According to r2SCAN meta-GGA, vanadium pentoxide (V2O5) (space group Pnnm, No. 58) has a volume of 13 Å³/atom. Measurements on V2O5 (Pmmn) find a volume of 12.65 Å³/atom (diffraction).

At the SCAN level, MgZnO2 (space group Cmmm) shows a net moment of 0.0 μB/atom.